Computed values

- ZnAuIr2Ba4 (P-6m2): SevenNet-0 (machine-learned potential) (remark: without LO-TO splitting) highest phonon wavenumber at q = 0 (without LO–TO splitting) 149 cm-1
- La2CrIr3P4 (P-4m2): MACE-MPA-0 (machine-learned potential) (remark: without LO-TO splitting) highest phonon wavenumber at q = 0 (without LO–TO splitting) 240 cm-1
- IrCoRuNb (F-43m): PBEsol (remark: without LO-TO splitting) highest phonon wavenumber at q = 0 (without LO–TO splitting) 161 cm-1
- NaAuSe (Cmcm): PET-MAD-S 1.6 (machine-learned potential) (remark: without LO-TO splitting) highest phonon wavenumber at q = 0 (without LO–TO splitting) 228 cm-1
- PbFe2Si (P4/mmm): r2SCAN (remark: doubtful; without LO-TO splitting) highest phonon wavenumber at q = 0 (without LO–TO splitting) 305 cm-1
- C12H4I4O2S4 (P-1), at 3 GPa: PET-MAD-S 1.6+D3(BJ) (machine-learned potential) (remark: without LO-TO splitting) highest phonon wavenumber at q = 0 (without LO–TO splitting) 3224 cm-1
- ZnIr3La4 (Pmm2): PET-OMat-S (machine-learned potential) (remark: without LO-TO splitting) highest phonon wavenumber at q = 0 (without LO–TO splitting) 183 cm-1
- ordered IrNiGe1.5Si0.5 (Pm): PET-OMat-S (machine-learned potential) (remark: without LO-TO splitting) highest phonon wavenumber at q = 0 (without LO–TO splitting) 353 cm-1
- Zr5Ga6 (Cmmm): PET-MAD-S 1.6 (machine-learned potential) (remark: without LO-TO splitting) highest phonon wavenumber at q = 0 (without LO–TO splitting) 306 cm-1
- VIr4Pd3 (I4/mmm): PET-OMat-S (machine-learned potential) (remark: without LO-TO splitting) highest phonon wavenumber at q = 0 (without LO–TO splitting) 229 cm-1
- Au2Mo (P6/mmm): MACE-MPA-0 (machine-learned potential) (remark: without LO-TO splitting) highest phonon wavenumber at q = 0 (without LO–TO splitting) 164 cm-1
- TlY3 (Pm-3m), (111) biaxial strain, ε = -0.75%: LDA (remark: without LO-TO splitting) highest phonon wavenumber at q = 0 (without LO–TO splitting) 183 cm-1
- WRuCoSi3 (Pmm2): PET-OMat-S (machine-learned potential) (remark: without LO-TO splitting) highest phonon wavenumber at q = 0 (without LO–TO splitting) 349 cm-1
- AgZrMg (P4/nmm): HSE06 (remark: without LO-TO splitting) highest phonon wavenumber at q = 0 (without LO–TO splitting) 236 cm-1
- Cu2ThAs2 (P-3m1): MACE-MPA-0 (machine-learned potential) (remark: without LO-TO splitting) highest phonon wavenumber at q = 0 (without LO–TO splitting) 181 cm-1
- CrV2B6 (P6/mmm): MACE-MPA-0 (machine-learned potential) (remark: without LO-TO splitting) highest phonon wavenumber at q = 0 (without LO–TO splitting) 1013 cm-1
- C2H6O6 (P21/c), at 6 GPa: rVV10 (remark: without LO-TO splitting) highest phonon wavenumber at q = 0 (without LO–TO splitting) 3006 cm-1 [experiment: C2H6O6 (P21/c) at ambient pressure: highest zone-centre phonon 3498 cm⁻¹ (295 K, polarized infrared reflectance)]
- Mn2EuLaO6 (P4/mmm): PET-OMat-S (machine-learned potential) (remark: without LO-TO splitting) highest phonon wavenumber at q = 0 (without LO–TO splitting) 608 cm-1
- Sn3Pt3Cu4Ag2 (P3m1): PET-OMat-S (machine-learned potential) (remark: without LO-TO splitting) highest phonon wavenumber at q = 0 (without LO–TO splitting) 194 cm-1
- AuPt4Ti5 (P4/mmm): PET-OMat-S (machine-learned potential) (remark: without LO-TO splitting) highest phonon wavenumber at q = 0 (without LO–TO splitting) 273 cm-1
- ordered WS1.5Te0.25Se0.25 (P1): PET-OMat-S+D3(BJ) (machine-learned potential) (remark: without LO-TO splitting) highest phonon wavenumber at q = 0 (without LO–TO splitting) 418 cm-1
- Hg2AgMgTe4 (Ama2): PET-MAD-S 1.6 (machine-learned potential) (remark: without LO-TO splitting) highest phonon wavenumber at q = 0 (without LO–TO splitting) 251 cm-1
- FeGaAl (P42/mmc): SevenNet-l3i5 (machine-learned potential) (remark: not the ground state; without LO-TO splitting) highest phonon wavenumber at q = 0 (without LO–TO splitting) 349 cm-1
- Mn2AlGa (P4/mmm): HSE06 (remark: doubtful; without LO-TO splitting) highest phonon wavenumber at q = 0 (without LO–TO splitting) 273 cm-1